DFT results

Within WC, SmRh$_{3}$B (#221) is found to have an average DOS within approximately ±0.2 eV of the Fermi level of 2.094 states/eV per atom, a spin polarization around the Fermi energy of 68.54 % and a maximum site-projected spin moment of 5.250 μ_B. CoPtAgCu (Pmm2) was studied in DFT-PBEsol, where its incompressibility equals 184 GPa. Within hybrid DFT (HSE06), BaSiCl$_{6}$ (#225) is found to have an electron effective mass m* of 0.55 mₑ. Within PET-OMat-S+D3(BJ) (machine-learned potential), Bi2SbTe3 (P-3m1) (-3% uniaxial strain along [0001]) is found to have a strain-induced change in total energy of 1.995 meV/atom and a uniaxial stress σ (positive in tension) of -0.685 GPa. Within DFT (r2SCAN), NaCaLuH$_{6}$ (#174) (+0.8% biaxial strain in the (11-20) plane) is found to have a V/N of 10.9 Å3/atom. Ni4Ag (I4/m) was studied in DFT-PBEsol, where its formation energy per atom equals 0.18 eV/atom. Within rVV10, P4S9 (P21/c) (+2% uniaxial strain along [100]) is found to have a theoretical band gap of 2.23 eV. β-lithium orthotantalate (#15) (+1% uniaxial strain along [001]) was studied in DFT (r2SCAN), where its V/N equals 9.3 Å3/atom. In the lab, unstrained Li3TaO4 (C2/c) shows a volume of 9.43 Å³/atom (293 K, diffraction). Sc4TiCd5 (P4/mmm) was studied in optB88-vdW, where its average DOS within approximately ±0.2 eV of the Fermi level equals 1.075 states/eV per atom, its spin polarization around the Fermi energy equals 2.22 % and its maximum site-projected spin moment equals 0.963 μ_B. Pb2HgSTeSe (Cm) was studied in DFT (r2SCAN), where its lowest q = 0 optical phonon frequency ν$_{opt}$ (minus sign if imaginary) equals -78.90 cm^-1. Within DFT (r2SCAN), SrWF$_{6}$ (#149) is found to have a formation energy per atom of -3.04 eV/atom. Within DFT-PBEsol, V$_{7}$Ag (#229) is found to have a Poisson's ratio (Voigt–Reuss–Hill average) of 0.356, an aggregate compressional wave velocity V$_{P}$ of 6.173 km s⁻¹, an isotropic aggregate V$_{S}$ of 2.918 km s⁻¹ and a Debye temperature Θ$_{D}$ from the average sound velocity of 412.0 K. Within hybrid DFT (HSE06), R-phase BFO (-1% biaxial strain in the (11-20) plane) is found to have a V/N of 12.4 Å3/atom. As measured, unstrained BiFeO3 (R3c) has a volume of 12.40 Å³/atom (10 K, diffraction). Within DFT-PBEsol, BYNO (#225) (+2.4% biaxial strain in the (001) plane) (remark: doubtful) is found to have an electron effective mass m* of 0.69 mₑ. Au$_{3}$InSn$_{3}$ (#148) was studied in DFT (LDA), where its average DOS within approximately ±0.4 eV of the Fermi level equals 0.423 states/eV per atom. orthorhombic AgAl6RhRu2 (Amm2) was studied in DFT (LDA), where its average DOS within approximately ±0.2 eV of the Fermi level equals 0.307 states/eV per atom. Zr$_{2}$ScRu$_{3}$ (#71) was studied in DFT-PBEsol, where its V/N equals 16.9 Å3/atom. Within PET-OMat-S (machine-learned potential), Co$_{2}$Pd$_{2}$Mn (#107) (remark: without LO-TO splitting) is found to have a highest optical phonon frequency at Γ of 253 cm^-1. Within LAK, HfFe$_{4}$Ag (#216) is found to have a magnetic moment of 1.50 Bohr magnetons per atom. La$_{2}$MnCo$_{3}$P$_{4}$ (#115) was studied in HISS, where its V/N equals 14.7 Å3/atom. Within AM05, LiZrPdTl (#215) is found to have an average DOS within approximately ±0.4 eV of the Fermi level of 0.340 states/eV per atom. Within hybrid DFT (HSE06), RbMgBiCl6 (P312) is found to have a length of lattice vector a of 6.844 Å, a lattice parameter c of 7.274 Å, a mass per unit volume of 2.991 g cm⁻³, a ⟨d$_{NN}$⟩ of 2.634 Å, a shortest Mg–neighbor distance in the first coordination shell of 2.521 Å and a longest Mg–X distance (X = first-shell neighbor) of 2.521 Å. Ti3Sb (Pm-3n) was studied in DFT (r2SCAN), where its formation energy per atom equals -0.43 eV/atom. RuPtPdCu (F-43m) (on the lattice of FePtPdCu) was studied in hybrid DFT (HSE06), where its magnetic moment equals 0.86 Bohr magnetons per atom. Within DFT (r2SCAN), SnSb$_{2}$Se$_{2}$Te$_{2}$ (#44) is found to have a formation energy per atom of -0.14 eV/atom. Co2MnGa (P4/mmm) (P4/mmm order with 33% unlike pairs) was studied in DFT (r2SCAN), where its V/N equals 11.7 Å3/atom. Cu$_{2}$CoAl$_{4}$ (#123) was studied in MS1, where its V/N equals 13.6 Å3/atom. NaYCo4O8 (F-43m) (-3% biaxial strain in the (001) plane) was studied in DFT (r2SCAN), where its mass per unit volume equals 5.482 g cm⁻³, its ⟨d$_{NN}$⟩ equals 1.942 Å, its shortest Y–neighbor distance in the first coordination shell equals 2.096 Å, its longest Y–X distance (X = first-shell neighbor) equals 2.096 Å and its out-of-plane strain normal to (001) equals 4.597 %. Within r²SCAN+D3(BJ), C$_{28}$H$_{12}$F$_{4}$N$_{4}$O$_{2}$S$_{2}$ (#2) (at 2 GPa) is found to have a lowest q = 0 optical phonon frequency ν$_{opt}$ (minus sign if imaginary) of 59.61 cm^-1. CmO2 (Fm-3m) (-1.5% biaxial strain in the (111) plane) was studied in hybrid DFT (HSE06), where its maximum site-projected spin moment equals 6.049 μ_B. Within PET-OMAD-S (machine-learned potential), Rh$_{3}$Ru$_{5}$ (#119) is found to have a V/N of 13.4 Å3/atom. Within DFT (r2SCAN), La3Au2Pb4 (C2/m) is found to have a V/N of 29.8 Å3/atom.